## tetragonal FeSn4 (P4/mcc, #124)
MS1 results
electronic DOS in a window of about ±0.4 eV centered on the Fermi energy: 0.368 states/eV per atom

## tetragonal La3Ni2O6 (I4/mmm, #139), at 4 GPa
PBEsol results
electronic DOS in a window of about ±0.4 eV centered on the Fermi energy: 0.464 states/eV per atom

## trigonal PdAg2Cu3Sn6 (P3m1, #156), uniaxial strain ∥ [0001]: -1%
r²SCAN results
electronic DOS in a window of about ±0.4 eV centered on the Fermi energy: 0.346 states/eV per atom
elastic strain energy: 0.817 meV per atom
uniaxial tensile stress (negative in compression): -1.180 GPa

## monoclinic FeCoC (P2/m, #10), AFM ↑↓↑↓
r²SCAN results
electronic DOS in a window of about ±0.4 eV centered on the Fermi energy: 0.837 states/eV per atom
maximum local spin moment: 2.198 μB

## orthorhombic Fe5Sn2Si (Cmmm, #65)
HSE06 results
remark: not the ground state
electronic DOS in a window of about ±0.4 eV centered on the Fermi energy: 0.367 states/eV per atom
spin polarization near the Fermi level: -32.16 %
maximum local spin moment: 3.055 μB

## Gd2CuPtAl8Ge4 (C2/m)
PBEsol results
electronic DOS in a window of about ±0.4 eV centered on the Fermi energy: 0.440 states/eV per atom
spin polarization near the Fermi level: -50.81 %
maximum local spin moment: 6.962 μB

## trigonal Ca3FeNb2O9 (P-3m1, #164), at 3 GPa
MS-B86bl results
remark: doubtful: the run may have ended in a false, metastable or unconverged electronic or spin state
electronic DOS in a window of about ±0.4 eV centered on the Fermi energy: 0.354 states/eV per atom
spin polarization near the Fermi level: -4.61 %
maximum local spin moment: 2.363 μB

## tetragonal USb2 (P4/nmm, #129), uniaxial strain ∥ [110]: +1.5%
HSE06 results
electronic DOS in a window of about ±0.4 eV centered on the Fermi energy: 0.326 states/eV per atom
maximum local spin moment: 2.030 μB
measured: unstrained USb2 (ZrSiS type, P4/nmm): ordered moment 1.9 μB (for U)

## monoclinic Ba3Sr3Ir3Al2Ga (Cm, #8), uniaxial strain ∥ [010]: -0.8%
LDA results
electronic DOS in a window of about ±0.4 eV centered on the Fermi energy: 0.827 states/eV per atom

## orthorhombic Mn5Co6Ge (Immm, #71), uniaxial strain ∥ [001]: -2%
r²SCAN results
electronic DOS in a window of about ±0.4 eV centered on the Fermi energy: 0.617 states/eV per atom
spin polarization near the Fermi level: 64.03 %
maximum local spin moment: 3.120 μB
elastic strain energy: 4.732 meV per atom
uniaxial tensile stress (negative in compression): -6.571 GPa

## orthorhombic MnRh5Ga6 (Immm, #71)
PBEsol results
electronic DOS in a window of about ±0.4 eV centered on the Fermi energy: 0.424 states/eV per atom

## tetragonal ScFeGe (I4/mmm, #139), antiferromagnetic order between adjacent (001) planes
SOGGA11 results
remark: doubtful: the cell isn't fully relaxed
electronic DOS in a window of about ±0.4 eV centered on the Fermi energy: 0.727 states/eV per atom
maximum local spin moment: 0.428 μB
energy difference E − E(FM start): 4.71 meV per Fe atom
measured: ScFeGe (P-62m): ordered moment 0.53 μB (for Fe, at 4 K, by neutron diffraction, on a single crystal)

## monoclinic HfTi2PdNi3P4 (Pm, #6)
vdW-DF results
electronic DOS in a window of about ±0.4 eV centered on the Fermi energy: 0.377 states/eV per atom

## In5AlN4As2 (P3m1)
r²SCAN results
electronic DOS in a window of about ±0.4 eV centered on the Fermi energy: 0.129 states/eV per atom

## tetragonal TaW2Mo5 (I4/mmm, #139)
LDA results
electronic DOS in a window of about ±0.4 eV centered on the Fermi energy: 0.502 states/eV per atom

## Hf4GaO8 (F-43m)
AM05 results
electronic DOS in a window of about ±0.4 eV centered on the Fermi energy: 0.231 states/eV per atom

## monoclinic CoIrPt4Al8 (C2/m, #12), biaxially strained by -1.6% in the (010) plane
optPBE-vdW results
electronic DOS in a window of about ±0.4 eV centered on the Fermi energy: 0.195 states/eV per atom

## monoclinic NbW3SSe7 (Cm, #8)
TASK results
electronic DOS in a window of about ±0.4 eV centered on the Fermi energy: 0.226 states/eV per atom

## Fe4Pd4Pt5 (I4/m)
vdW-DF-cx+SOC results
electronic DOS in a window of about ±0.4 eV centered on the Fermi energy: 0.922 states/eV per atom
maximum local spin moment: 3.016 μB
largest absolute orbital contribution to an atom's magnetic moment: 0.064 μB

## monoclinic Lu6As2Sb3Bi (C2/m, #12), same cell size and shape as Y6As2Sb3Bi
PBEsol results
electronic DOS in a window of about ±0.4 eV centered on the Fermi energy: 0.161 states/eV per atom

## Nb6Co7 mu phase
MS1 results
electronic DOS in a window of about ±0.4 eV centered on the Fermi energy: 0.881 states/eV per atom
spin polarization near the Fermi level: 12.20 %
maximum local spin moment: 1.646 μB

## hexagonal Ti5In3 (P63/mcm, #193)
SOGGA results
electronic DOS in a window of about ±0.4 eV centered on the Fermi energy: 1.176 states/eV per atom

## triclinic In3Ga3N3PAs2 (P1, #1), at 3 GPa
r²SCAN results
electronic DOS in a window of about ±0.4 eV centered on the Fermi energy: 0.137 states/eV per atom

## trigonal NbPt3S8 (P-3m1, #164), biaxially strained by +3.6% in the (0001) plane
HSE06+D3(BJ) results
electronic DOS in a window of about ±0.4 eV centered on the Fermi energy: 0.153 states/eV per atom

## orthorhombic HfCuPb (Pnma, #62), biaxially strained by +2% in the (100) plane
WC results
electronic DOS in a window of about ±0.4 eV centered on the Fermi energy: 0.532 states/eV per atom

## cubic CuRh2S4 (Fd-3m, #227), same cell size and shape as CuRh2Se4
r²SCAN results
electronic DOS in a window of about ±0.4 eV centered on the Fermi energy: 0.645 states/eV per atom

## Zr2WTi2C5 (R-3m), at 12 GPa
r²SCAN results
electronic DOS in a window of about ±0.4 eV centered on the Fermi energy: 0.222 states/eV per atom

## orthorhombic Al6PSb5 (Pmmm, #47)
r²SCAN results
electronic DOS in a window of about ±0.4 eV centered on the Fermi energy: 0.450 states/eV per atom

## CrIr2Ni9 (P4/mmm)
OFR2 results
electronic DOS in a window of about ±0.4 eV centered on the Fermi energy: 1.641 states/eV per atom
spin polarization near the Fermi level: 13.46 %
maximum local spin moment: 2.631 μB

## monoclinic Ca3LaRh4Sn8 (Cm, #8), at 2 GPa
r²SCAN results
electronic DOS in a window of about ±0.4 eV centered on the Fermi energy: 0.370 states/eV per atom

## trigonal Ta2VSnSe8 (P3m1, #156)
optB86b-vdW+SOC results
electronic DOS in a window of about ±0.4 eV centered on the Fermi energy: 0.510 states/eV per atom
maximum local spin moment: 1.237 μB
largest absolute orbital contribution to an atom's magnetic moment: 0.031 μB

## orthorhombic Co7Ni5 (Pmm2, #25), +3% uniaxial deformation along [001], cell otherwise fixed
r²SCAN results
electronic DOS in a window of about ±0.4 eV centered on the Fermi energy: 1.003 states/eV per atom
spin polarization near the Fermi level: -73.94 %
maximum local spin moment: 1.928 μB